Simulation summary

formula	symmetry	case	lab value	method	remark	result
Ba2PtH4	I4/mmm	-	-	PET-OMat-S (machine-learned potential)	-	minimum optical phonon frequency ω_min at the Γ point (imaginary modes negative) 51.12 cm⁻¹
Ga3AlPAs3	Pmm2	-0.75% uniaxial strain along [010]	-	DFT-r2SCAN	-	strain energy Es 0.502 meV atom⁻¹; uniaxial stress (+ tensile, − compressive) -0.972 GPa
CrZrWN3	#156	-	-	DFT-r2SCAN	without LO-TO splitting	highest-frequency Γ mode without LO–TO splitting 655 cm⁻¹
CsRb2MnO4	#82	lattice fixed to that of CsRb2ReO4	-	DFT-r2SCAN	-	minimum optical phonon frequency ω_min at the Γ point (imaginary modes negative) -109.1 cm⁻¹
γ′-Ni3Al	-	(001) in-plane biaxial strain of +0.8%	unstrained Ni3Al (cubic Cu3Au type (L1_2), Pm-3m): ordered moment 0.075 μB (for Ni, magnetisation)	r²SCAN+rVV10	-	DOS within ~0.2 eV of EF 0.550 states/eV per atom; avg. Fermi velocity vF 3.164 10⁵ m/s; degree of spin polarisation around EF -62.18 %; maximum atom-resolved spin moment 0.355 μ_B; strain energy Es 1.053 meV atom⁻¹; average in-plane stress (tensile positive) 1.848 GPa
HfTeH2	#166	-	-	TM	doubtful: it includes the strain energy of another functional's geometry	E_form -0.62 eV/atom
hexagonal close-packed Al	-	-0.8% uniaxial strain parallel to [0001]	-	SevenNet-0 (machine-learned potential)	-	strain energy Es 0.167 meV atom⁻¹; uniaxial stress (+ tensile, − compressive) -0.408 GPa
Mg3Ta2O8	#166	-	-	TASK	-	me* 2.26 m₀
Nb3Rh	#223	(001) in-plane biaxial strain of -0.75%	unstrained Nb3Rh (Pm-3n): volume 16.73 Å³/atom (diffraction)	PET-MAD-S 1.6 (machine-learned potential)	-	atomic volume 16.8 Å³ per atom
Hf3TiC2N2	#123	-	-	DFT-HSE06	-	calculated electronic band gap 0.00 eV
ZrCoGe2Si2	R3m	on the lattice of TiCoGe2Si2	-	DFT-r2SCAN	-	DOS within ~0.2 eV of EF 0.245 states/eV per atom; intraband plasma frequency ωp (isotropic average) 4.097 eV; in-plane Drude plasma frequency 3.894 eV; c-axis unscreened plasma energy 4.476 eV; ρ × λ (directional average) 18.96 10⁻¹⁶ Ω m²; ab-plane ρ × λ 20.76 10⁻¹⁶ Ω m²
Nb4TaCN4	P-6m2	-	-	DFT-r2SCAN	-	e-ph resistivity at 300 K (I ∥ ab) 17.40 μΩ cm; c-axis ρe-ph at 300 K 81.03 μΩ cm; electron-phonon coupling parameter 0.225; electronic mean free path at T = 300 K 9.633 nm